DFT results

## AuCsKP (space group P2₁/m), pressurized to 2 GPa
HSE06 results
theoretical band gap: 1.4 eV

## AgBiF₂Se (space group Cmcm)
HSE06 results
theoretical band gap: 2.8 eV

## B₄Ca₂Co₄NO (space group Cmmm), -2.4% [100] uniaxial strain
TASK results
theoretical band gap: 0.0 eV

## WCu2Ni (space group P4/mmm)
SOGGA results
theoretical band gap: 0.0 eV

## Cu₃Ge₂Ir₄ (space group P3̄m1)
HISS results
theoretical band gap: 0.0 eV

## Ag₂AlSbTe₄ (space group I4̄)
HSE06 results
theoretical band gap: 1.2 eV

## ordered Ba₀.₅Ca₀.₅Mo₂O₄ (space group Amm2), +3.6% [001] uniaxial strain
r2SCAN+SOC results
theoretical band gap: 0.0 eV

## BeZn3Te4 (space group P-43m), +3% biaxial strain in the (001) plane
BLYP+D3(BJ)-ATM results
theoretical band gap: 1.5 eV

## CuPd₂Sn₄ (space group R3̄m), biaxially strained by -1.6% in the (101̄0) plane
HSE12 results
theoretical band gap: 0.0 eV

## anatase-type SnO2 (space group I41/amd)
evGW@r2SCAN results
theoretical band gap: 4.4 eV
experiment: SnO2 (P42/mnm): band gap 3.6 eV (bulk)

## Cd₂MgS₂Se (space group I4̄m2)
LDA results
theoretical band gap: 1.2 eV

## Ga₂Hf₃Ru₄Sc₃ (space group I4/mmm)
HSE12s results
theoretical band gap: 0.0 eV

## Al3As2Sb (space group P3m1)
SCAN results
theoretical band gap: 1.0 eV

## ordered Zn₀.₇₅Cd₀.₂₅O (space group Pm3̄m)
HSEsol results
theoretical band gap: 0.9 eV
experiment: Zn0.75Cd0.25O (alloy, P63mc): band gap 2.46 eV (film, near-band-edge luminescence)

## RbK2NaBr4 (space group P2/m), -1.5% biaxial strain in the (001) plane
r2SCAN+D3(BJ)-ATM results
theoretical band gap: 4.9 eV

## RbKTl2S2 (space group Pm)
LDA results
theoretical band gap: 1.5 eV

## IInO₆Ra (space group P312)
HSEsol results
theoretical band gap: 3.8 eV

## AgPtY (space group Cmcm)
vdW-DF3-opt2 results
theoretical band gap: 0.0 eV

## C54 titanium disilicide, +2.4% [100] uniaxial strain
HSE06 results
theoretical band gap: 0.0 eV
experiment: unstrained TiSi2 (face-centred orthorhombic, Fddd): band gap 0 eV (a metal, no gap)

## ordered Ba₀.₅Sr₀.₅F₂ (space group P4/mmm)
HSE06 results
theoretical band gap: 8.6 eV

## NbRuTa₂ (space group P4/mmm)
PBEsol results
theoretical band gap: 0.0 eV

## HfZrNi4B4 (space group Cmmm), +2.4% shear strain between [001] and [010]
PBEsol results
theoretical band gap: 0.0 eV

## In₃PS₃ (space group Cm), using the In₃AsS₃ cell parameters
HSE06 results
theoretical band gap: 1.4 eV

## zircon lutetium orthovanadate, +1% [110] uniaxial strain
HSE06 results
theoretical band gap: 4.5 eV
experiment: LuVO4 (I41/amd): optical gap 3.76 eV (at an unstated temperature, by optical absorption, on a single crystal)